HSE06 predicts that the (11-20) surface of hexagonal diamond Si (P63/mmc) (3.8 Å film, hydrogen-capped) has a calculated band gap of 3.90 eV. Experiment gives bulk Si (4-layer polytype, P63/mmc) a band gap of 1.2 eV (optical transmission).